Calculations on tetragonal ordered TaW0.5Mo0.5 (P4/mmm, no. 123) with PBEsol+SOC yield a D(E) averaged from about 0.2 eV below to about 0.2 eV above EF of 0.677 states/eV per atom and an average Fermi velocity of 6.534 10⁵ m/s.

Calculations on orthorhombic HfTaCN (Pmma, no. 51) with SCAN yield a formation energy per atom of -1.1 eV atom⁻¹.

With r²SCAN, we obtain for orthorhombic SrCaRh4Sn4 (Cmmm, no. 65) (+3% [001] uniaxial strain) a min. optical phonon freq. at Γ (imag. as negative) of 56.45 1/cm.

Calculations on monoclinic Cs2TiF4Cl2 (C2/m, no. 12) (external pressure of 1 GPa) with GGA-PBEsol (remark: without LO-TO splitting) yield a highest optical phonon frequency at Γ of 582 1/cm.

With HSE, we obtain for cubic Rb2LiIrF6 (Fm-3m, no. 225) a computed smallest direct gap of 4.443 eV.

Calculations on wolframite-type scandium orthoniobate (P2/c, no. 13) with DFT-LDA yield a computed smallest direct gap of 3.773 eV. Measurements on it find a band gap of 4.8 eV (monoclinic wolframite-type, powder, UV-vis diffuse reflectance).

With LDA (VWN), we obtain for cubic HfRuRhGa (F-43m, no. 216) ((001) plane strained biaxially by +4.5%) a computed Eg of 0.0 eV.

Calculations on tetragonal Ir2CoNiGe8 (I4/mmm, no. 139) with r²SCAN yield a density of 9.325 g/cm3, an average nearest-neighbor distance of 2.459 angstrom, a cell parameter a of 5.741 angstrom, a lattice parameter c of 11.70 angstrom, a mean separation ⟨d⟩ between cobalt and its 8 closest neighbors of 2.437 angstrom and a mean separation ⟨d⟩ between nickel and its 8 closest neighbors of 2.471 angstrom.

With rev-vdW-DF2, we obtain for ScAgTe2 (P-3m1) a volume of 26 A^3/atom.

With MACE-MPA-0 (machine-learned potential), we obtain for orthorhombic Ag5Au (Pmmm, no. 47) (remark: without LO-TO splitting) a highest optical phonon frequency at Γ of 143 1/cm.

Calculations on orthorhombic V9Ti2Re (Cmmm, no. 65) ((010) plane strained biaxially by +3%) with HSE yield a D(E) averaged from about 0.4 eV below to about 0.4 eV above EF of 1.046 states/eV per atom, a ΔE vs. the undeformed cell of 12.65 meV atom⁻¹ and an average in-plane stress (tensile positive) of 4.100 GPa.

With HSE, we obtain for monoclinic ordered Hg0.5Zn0.5S (Cm, no. 8) a computed Eg of 1.5 eV.

With GGA-PBEsol, we obtain for tetragonal Ta4N3 (I4/mmm, no. 139) (+2.4% [001] uniaxial strain) (remark: without LO-TO splitting) a highest optical phonon frequency at Γ of 572 1/cm.

With r²SCAN, we obtain for tetragonal TiVRu2Si4 (P4/mmm, no. 123) (lattice fixed to that of TiVNi2Si4) a magnetization M of 0.1 μB/atom.

With DFT-LDA, we obtain for antifluorite dilithium oxide ((110) plane strained biaxially by -3%) a volume of 7 A^3/atom. Experimentally, unstrained Li2O (Fm-3m) has a volume of 8.22 Å³/atom (diffraction).

Calculations on tetragonal In2GeO (I-42d, no. 122) with GGA-PBEsol yield a formation energy per atom of -0.5 eV atom⁻¹.